## PbSiP₂ (space group #156), -1.5% biaxial strain in the (0001) plane, other dimensions held
r2SCAN+rVV10 results
remark: doubtful: the gap is so narrow that the bands may be crossed or inverted
calculated energy band gap: 0.14 eV

## Ti2MoWCN (space group Imm2)
PBE results
calculated energy band gap: 0.00 eV

## ordered GaSe₀.₇₅S₀.₂₅ (space group #156), +2% biaxial strain in the (0001) plane
GW (G0W0 from PBE) results
calculated energy band gap: 1.16 eV

## Ti₇Nb₂ (space group #187), +1.6% uniaxial strain along [0001]
LDA results
calculated energy band gap: 0.00 eV

## Cs2PtC2 (space group P-3m1)
LDA results
calculated energy band gap: 1.09 eV

## ZrGeO4 (space group Cmmm), at 1.5 GPa
GW (G0W0 from PBE) results
calculated energy band gap: 2.86 eV

## CoWP (space group Pnma), +3% shear strain between [100] and [010]
r2SCAN+rVV10 results
calculated energy band gap: 0.00 eV

## Y₃Au₃Sb₄ (space group #220), +2.4% biaxial strain in the (001) plane
HSE06@PBE results
calculated energy band gap: 0.89 eV

## SiSSe (space group #156)
LDA results
calculated energy band gap: 0.49 eV

## GaAl₂N₃ (space group #156)
revPBE results
calculated energy band gap: 2.80 eV
expt.: GaAl2N3 (alloy, P63mc): band gap = 4.87 eV (film, optical transmittance and reflectance)

## CrReO₆ (space group #123), at 2.5 GPa
r²SCAN results
calculated energy band gap: 0.00 eV

## galena (PbS) (space group #225)
PW91 results
calculated energy band gap: 0.48 eV
expt.: band gap = 0.41 eV (direct)

## WMo2ReS8 (space group Pmm2), +3% uniaxial strain along [100], other dimensions held
GFN1-xTB (tight binding) results
remark: doubtful: it relaxed to a cell whose proportions differ from the given one's by over 8%
calculated energy band gap: 0.00 eV

## wurtzite GaSb (space group P63mc)
PBEsol results
remark: doubtful: the gap is so narrow that the bands may be crossed or inverted
calculated energy band gap: 0.05 eV
expt.: GaSb (P63mc): band gap = 0.84 eV (nanostructure, monochromated valence EELS onset)

## SrO (space group #129)
HSE06 results
calculated energy band gap: 4.69 eV
expt.: SrO (Fm-3m): band gap = 5.7 eV

## CuNbO₃ (space group #167)
HSE03 results
calculated energy band gap: 1.08 eV
expt.: CuNbO3 (C2/m): band gap = 1.89 eV (powder, diffuse reflectance)